Calculated properties

crystal, system, method, volume [Å³/atom], expt.
zincblende AlN, -1% uniaxial strain along [110], PBEsol, 10.4, unstrained AlN (P63mc): volume = 10.43 Å³/atom (diffraction)